First-principles data

formula & space group & case & method & remark & ω_max(Γ) [cm-1] & experimental value \\
\hline
Li2BaSiO4 & I-42m & - & PBEsol & without LO-TO splitting & 847 & - \\
dhcp Al & P63/mmc & - & PET-MAD-S 1.6 (machine-learned potential) & without LO-TO splitting & 339 & - \\
Nb3Co4Ge4 & Immm & - & SevenNet-l3i5 (machine-learned potential) & without LO-TO splitting & 319 & - \\
BaPbTi2O6 & Amm2 & pressure: 5 GPa & PBEsol & without LO-TO splitting & 713 & - \\
Au2HgSiSSe3 & Cm & - & PBEsol & without LO-TO splitting & 492 & - \\
Sc2In3BN6 & P3m1 & - & SevenNet-l3i5 (machine-learned potential) & without LO-TO splitting & 623 & - \\
MgGaAlSe3Te & P1 & - & PBEsol & without LO-TO splitting & 354 & - \\
Mn3Si2 & R-3m & - & PBEsol & without LO-TO splitting & 472 & - \\
Co4PtNi & P-6m2 & - & PBEsol & without LO-TO splitting & 315 & - \\
ZnRhSi2 & Pmmn & - & PET-OMat-S (machine-learned potential) & without LO-TO splitting & 428 & - \\
MnWN2 & P6_3/mmc & - & r2SCAN & doubtful; without LO-TO splitting & 675 & - \\
Ag12Sn2BiPb & I4/mmm & - & MACE-MPA-0 (machine-learned potential) & without LO-TO splitting & 119 & - \\
Cr4Fe & I4/m & - & MEAM (force field) & without LO-TO splitting & 284 & - \\
WCuNi6 & P4/mmm & - & PET-OMat-S (machine-learned potential) & without LO-TO splitting & 276 & - \\
V4CrMn & P4/mmm & - & PET-OMat-S (machine-learned potential) & without LO-TO splitting & 329 & - \\
UCuGa & P6_3/mmc & - & r2SCAN & doubtful; without LO-TO splitting & 187 & - \\
Ag5Se2Cl & C2/m & - & PET-OMat-S (machine-learned potential) & without LO-TO splitting & 202 & - \\
TiGe & Cmmm & on the lattice of TiSi & r2SCAN & without LO-TO splitting & 322 & - \\
monoclinic ferrocene (C10H10Fe) & - & pressure: 1 GPa & rVV10 & without LO-TO splitting & 3178 & C10H10Fe (P21/c) at ambient pressure: highest zone-centre phonon = 3101 cm⁻¹ (single crystal, 295 K, ATR-FTIR) \\
RbMgBiCl6 & P312 & - & MACE-MPA-0 (machine-learned potential) & without LO-TO splitting & 267 & - \\
PdTeO3 & P21/m & - & rev-vdW-DF2 & without LO-TO splitting & 638 & - \\
Cu2MgI4 & Cmmm & - & PBEsol & without LO-TO splitting & 248 & - \\
Sc4InSeS2 & P2/m & - & PBEsol & without LO-TO splitting & 347 & - \\
Cs3SbO4 & Imm2 & - & PET-MAD-S 1.6+D3(BJ) (machine-learned potential) & without LO-TO splitting & 741 & - \\